First-principles data

We ran GGA-PBEsol on intermetallic AgCuIn2 [P3m1, no. 156] (remark: without LO-TO splitting) and found that its highest Γ-point phonon frequency is 194 cm^-1.
As measured, unstrained InTaO4 (P2/c) has a highest zone-centre phonon of 829 cm⁻¹ (powder, Raman scattering). When indium tantalate [Cmmm, no. 65] (+2% biaxial strain in the (100) plane) is calculated with GGA-PBE (remark: without LO-TO splitting), the highest Γ-point phonon frequency is 756 cm^-1.
When CuAu-ordered Ga2SbAs [P-4m2] (-0.8% biaxial strain in the (110) plane) is calculated with LDA (remark: without LO-TO splitting), the highest Γ-point phonon frequency is 252 cm^-1.
We ran PET-MAD-S 1.6 (machine-learned potential) on LaPd2Si2 (lanthanum palladium silicide) [I4/mmm, no. 139] (remark: without LO-TO splitting) and found that its highest Γ-point phonon frequency is 303 cm^-1.
When AuScCl4 (gold scandium chloride) [C2/m, no. 12] (at 6 GPa) is calculated with PET-MAD-S 1.6+D3(BJ) (machine-learned potential) (remark: without LO-TO splitting), the highest Γ-point phonon frequency is 351 cm^-1.
When PtNi3Ge4 [Pm] is calculated with PET-OMat-S (machine-learned potential) (remark: without LO-TO splitting), the highest Γ-point phonon frequency is 266 cm^-1.
When ordered Sn0.5Si0.5O2 [Fmmm, no. 69] is calculated with MACE-MPA-0 (machine-learned potential) (remark: without LO-TO splitting), the highest Γ-point phonon frequency is 1069 cm^-1.
When TlNaNiF4 (thallium sodium nickel fluoride) [I4mm, no. 107] is calculated with SevenNet-0 (machine-learned potential) (remark: without LO-TO splitting), the highest Γ-point phonon frequency is 406 cm^-1.
We ran SevenNet-l3i5 (machine-learned potential) on Hf3NbO8 (hafnium niobium oxide) [Pmm2, no. 25] (remark: without LO-TO splitting) and found that its highest Γ-point phonon frequency is 680 cm^-1.
Experimentally, unstrained InSe (P63/mmc) has a highest zone-centre phonon of 227 cm⁻¹ (micro-Raman at room temperature). We ran MACE-MPA-0+D3(BJ) (machine-learned potential) on β-indium monoselenide (+1.5% biaxial strain in the (0001) plane, other dimensions held) (remark: without LO-TO splitting) and found that its highest Γ-point phonon frequency is 215 cm^-1.
We ran GGA-PBE on Au3La [Fm-3m] (on the lattice of Mg3La) (remark: without LO-TO splitting) and found that its highest Γ-point phonon frequency is 77 cm^-1.
When Pb4S2SeTe [P2/m] is calculated with GGA-PBE (remark: without LO-TO splitting), the highest Γ-point phonon frequency is 170 cm^-1.
When delafossite YCuO2 [R-3m] (+0.5% uniaxial strain along [0001]) is calculated with GGA-PBEsol (remark: without LO-TO splitting), the highest Γ-point phonon frequency is 669 cm^-1.
When CaSc2ZrO6 (calcium scandium zirconium oxide) [R32, no. 155] is calculated with MACE-MPA-0 (machine-learned potential) (remark: without LO-TO splitting), the highest Γ-point phonon frequency is 690 cm^-1.
When Pb3ZrSn2O9 (lead zirconium tin oxide) [P4/mmm, no. 123] is calculated with SevenNet-l3i5 (machine-learned potential) (remark: without LO-TO splitting), the highest Γ-point phonon frequency is 706 cm^-1.
In the lab, GaAs (F-43m) shows a highest zone-centre phonon of 267.5 cm⁻¹ (zone-centre TO phonon). When gallium arsenide is calculated with r²SCAN (remark: without LO-TO splitting), the highest Γ-point phonon frequency is 265 cm^-1.